{"compound": "h-boron nitride", "system": "point defect Mgᵢ", "method": "HSE", "remark": "a lower state may be missing; the carriers may be the host's own; the host's gap may be too narrow; this method missed its lab check", "double donor level (2+/+) above Ev [eV]": 3.88, "double donor level (2+/+) below Ec [eV]": 1.64, "donor level (+/0) above Ev [eV]": 4.41, "donor level (+/0) below Ec [eV]": 1.11}
{"compound": "clean Mo(110)", "system": "ordered monolayer of the amine C10H6F17N (R-NH2 → RNH2*, R = 1H,1H,2H,2H-perfluorodecyl), packing density 2.86 molecules/nm², 1 per supercell", "method": "optB88-vdW on rev-vdW-DF2 geometries", "remark": "this kind of calculation missed its lab check; such changes were mostly too negative; noisy by about 0.05 eV", "WF shift vs. uncoated substrate [eV]": -1.17}
{"compound": "CoCl₂⁻ + C₂H₄ dissociation channel of gas-phase CoCl₂(C₂H₄)⁻", "method": "ωB97M-V//ωB97X-D3(BJ)", "remark": "not checked against measurements", "dissociation energy at 0 K [eV]": 0.49}
{"compound": "*CH₂CCH decomposition to *CH₂C + *CH over the Ni/Si-terminated (010) facet of NiSi (lattice constants b < a < c)", "method": "harmonic transition-state theory on rev-vdW-DF2", "remark": "this method missed its lab check on barriers", "200 °C forward rate constant, log10(k/s⁻¹)": -4.1, "300 °C forward rate constant, log10(k/s⁻¹)": -1.0, "400 °C forward rate constant, log10(k/s⁻¹)": 1.1, "log10 kb (s⁻¹ per site, unit coverages) at 300 °C": -1.3}
{"compound": "TiN", "space_group": "Fm-3m", "system": "B on N's site at the coherent twin boundary through the cations on (111)", "method": "RPBE on r2SCAN geometries", "remark": "not checked against measurements; the reference site may not be converged", "E_seg at the site nearest the fault plane, negative for binding [eV]": -0.002, "E_seg at the most stable site near the fault, negative for binding [eV]": -0.027}
{"compound": "bare Ru(0001)", "system": "(tert-butyl)(dimethylamino)dimethylsilane adsorbed, 1.01 nm² cell", "method": "r2SCAN+rVV10", "d_min(N_molecule–Ru_surface) [Å]": 2.41, "max. Δd/d0 of the molecule's Si-N bonds on adsorption [%]": 5, "sum of the Bader net atomic charges over the adsorbed molecule [e]": 0.03}
{"compound": "a-Al₂O₃ (7.2 OH/nm²)", "system": "reaction O-[C3H9Si]* + HfCl4 → O-HfCl3* + [C3H9Si]Cl at a full inhibitor layer of (dimethylamino)trimethylsilane (bound by SiMe3(NMe2) + H* → SiC3H9* + C2H7N; 2.7 per nm²), supercell area of 1.11 nm²", "method": "rev-vdW-DF2//r2SCAN+rVV10", "remark": "not checked against measurements; one patch of a glass that a learned potential made; the slab has a lower form", "transition-state energy referenced to the reactants at infinite separation [eV]": 0.60, "activation barrier from the adsorbed state [eV]": 1.11, "reaction energy to the adsorbed products, relative to the separated reactants [eV]": -0.25, "reaction energy from the separated reactants to the separated products [eV]": -0.64}
{"compound": "a-WO₃ surface (4.1 OH nm⁻²) representing the native oxide of tungsten", "system": "Mo(C6H6)2 adsorbed, supercell area of 1.46 nm²", "method": "r2SCAN+rVV10", "remark": "an electron probably moves on adsorption; may be too low, as electrons probably enter the slab's coarsely sampled conduction band; one patch of a glass that a learned potential made; the adsorbed molecule is an ion", "d_min(H_molecule–O_surface) [Å]": 2.35, "sum of the Bader net atomic charges over the adsorbed molecule [e]": 0.83}
{"compound": "amorphous InGaZnO₄ quenched at 270 K/ps", "system": "O atom (bonded to 2 In and 1 Ga; 3.17 Å from the defect) at an O vacancy holding one H (charge -1; as H on metal; the missing O was bonded to 2 In and 1 Ga; nearest metals In at 1.8 Å, Ga at 2.1 Å, In at 2.4 Å, In at 3.5 Å and Ga at 3.5 Å)", "method": "r²SCAN", "remark": "not checked against measurements; a learned potential made the glass; it may ionize in a larger cell; metals trap two of the electrons, and in HSE06 such forms are almost never as stable as charge +1; without the cell's charged background, about 0.2 eV higher per unit of positive charge; with the core hole its sign may differ", "initial-state O 1s core-level binding energy shift relative to the O average in the defect-free film [eV]": -0.02, "initial-state O 1s core-level binding energy shift relative to the same atom in the defect-free structure [eV]": 0.05}
{"compound": "HfO₂, tetragonal, S.G. P42/nmc, cation sites 6.25% La and 6.25% Ta", "system": "epitaxial constraint: polar phase (001), biaxial strain 0%, orientation of lowest energy for this phase, 1 SQS, Hf₂₈La₂Ta₂O₆₄", "method": "r²SCAN", "remark": "the same calculation in r2SCAN+rVV10 missed its lab check; the tetragonal cell is distorted, and is tetragonal only on average", "direction-averaged clamped-strain static permittivity": 31.4, "out-of-plane static permittivity at fixed strain, fourfold axis in plane": 38.6, "minimum principal value of the static relative permittivity tensor at fixed strain": 18.5, "intermediate principal low-frequency dielectric constant at constant strain, ionic plus electronic": 32.9, "highest principal component of the static clamped-strain permittivity": 42.9}
{"compound": "eta2-CuAl", "method": "rev-vdW-DF2", "V/N [Å3/atom]": 14.0, "measured": "volume = 14.03 Å³/atom (diffraction)"}
{"compound": "aluminium (Al)", "space_group": "Fm-3m", "system": "Mo-O pair (Mo on Al's site and interstitial O), supercell, N_sites = 108", "method": "r²SCAN", "Mo–O distance in the lowest-energy configuration found [Å]": 4.31}